Computed values

Compound; Space group; Case; Method; Result; lab value
wurtzite cadmium sulphide; -; -; DFT (PBE); calculated direct band gap 1.222 eV; band gap 2.4 eV (295 K)
zincblende aluminium phosphide; -; -; GW (G0W0 from PBE); calculated energy gap 2.22 eV; band gap 2.45 eV (300 K)
BeOs2Si; Fm-3m; (110) surface, 6.1 Å film; DFT (PBEsol); calculated energy gap 0.00 eV; -
2H-tungsten disulphide; P6_3/mmc; 2D form, 1 layer; LDA (VWN); calculated direct band gap 1.873 eV; WS2 (P63/mmc): smallest direct gap 1.97 eV (roughly, as the A exciton's energy, at an unstated temperature, by spectroscopic ellipsometry, on exfoliated multilayer flakes)